First-principles data

compound, space group, case, expt., functional, remark, result
Ca2Cu6P5, I4/mmm, "-2.4% (001) biaxial strain, out-of-plane dimension fixed", -, r²SCAN, -, D(E) averaged from about 0.4 eV below to about 0.4 eV above EF 0.182 states/eV per atom; E(ε) − E(0) 14.42 meV per atom; mean in-plane stress σ∥ (positive = tensile) -6.430 GPa
plutonium(III) oxysulfide, P-3m1, "uniaxial [0001] strain of +2.4%, laterally clamped", -, HSE, -, magnetic moment 2.0 μB per atom
CsTlCd2Sb2, P-3m1, constrained to the CsTlZn2Sb2 lattice, -, GGA-PBEsol, -, D(E) averaged from about 0.2 eV below to about 0.2 eV above EF 0.096 states/eV per atom
Sr4As2ClBr, P-1, -, -, HSE, -, calculated band gap 1.3 eV
boron sulfide, P3_121, -, B2S3 (P21/c): volume = 20.04 Å³/atom (diffraction), DFT-LDA, -, volume 17 Å^3/atom
Mn2CoSi3, Cmmm, uniaxially strained by +4.5% along [100], -, PBEsol+DMFT, -, long-time d-shell moment in the paramagnet (maximum over sites) 1.546 Bohr magnetons; largest instantaneous d-shell moment m_inst 2.343 Bohr magnetons
Ru3AgCu2, P3m1, -, -, GGA-PBEsol, -, formation energy from the elements 0.3 eV per atom
Pt3SiGe4, Pm, -, -, PET-OMat-S (machine-learned potential), -, volume 18 Å^3/atom
FGT, P6_3/mmc, -, -, PBEsol+DMFT, -, long-time d-shell moment in the paramagnet (maximum over sites) 1.998 Bohr magnetons; largest instantaneous d-shell moment m_inst 2.442 Bohr magnetons; mass enhancement m*/m 3.712
Fe2Pd9Cu, P4/mmm, -, -, PET-OMat-S (machine-learned potential), -, formation energy from the elements -0.1 eV per atom
Mn2InGa, P4/mmm, -, -, GGA-PBEsol, -, formation energy from the elements 0.1 eV per atom
Pt2GaSi, P2_1/m, -, -, MACE-MPA-0 (machine-learned potential), -, volume 16 Å^3/atom
SnGe4S2Te3, I4mm, -, -, r²SCAN, -, volume 26 Å^3/atom
TaNbW6, Amm2, -, -, BEEF-vdW, -, D(E) averaged from about 0.4 eV below to about 0.4 eV above EF 0.413 states/eV per atom
Ga2SeS, -, isolated sheet, -, LDA+SOC, doubtful, ionization energy 6.1 eV
BaCo2Ge, P63/mmc, -, -, r²SCAN, -, D(E) averaged from about 0.2 eV below to about 0.2 eV above EF 0.318 states/eV per atom; near-EF spin polarization -18.75 %; largest on-site spin moment 1.775 Bohr magnetons
KRuAlH6, P312, -, -, MACE-MPA-0 (machine-learned potential), without LO-TO splitting, ω_max(Γ) 1836 cm⁻¹
LaCoSn6, P4/mmm, -, -, r²SCAN, -, theoretical density 7.185 g/cc; mean nearest-neighbour distance 2.879 Å; length of lattice vector a 4.470 Å; unit-cell edge length c 10.53 Å; average first-shell bond length around the Sn site 3.066 Å
SiS3, P2_1/m, at a pressure of 1.5 GPa, -, rev-vdW-DF2, -, reflectivity at 589 nm 37.71 %; refractive index at 589 nm 2.608; 589 nm extinction coefficient 1.931; refractive index at 193 nm 2.266; 193 nm extinction coefficient 2.338
L12 ScPd3, Pm-3m, -, -, GGA-PBEsol, -, formation energy from the elements -0.9 eV per atom
Y4Hf3Ti3O18, Cm, -, -, GGA-PBEsol, doubtful, CBM effective mass 1.24 mₑ
MgAg2SiS2TeSe, Cc, -, -, WC, -, harmonic mean of the directional hole effective masses 0.599 mₑ
YTi2Co3, P4/mmm, -, -, MACE-MPA-0 (machine-learned potential), -, elastic stiffness coefficient c44 34.13 GPa; Poisson's ratio (Hill) 0.336; aggregate compressional wave velocity VP 5.290 km/s; vt (polycrystal) 2.631 km/s; Debye temperature derived from elastic moduli 356.6 K
lithium bismuthate, R3c, -, LiBiO3 (Pccn): optical gap = 1.7 eV (diffuse reflectance), evGW@r²SCAN, -, calculated band gap 2.1 eV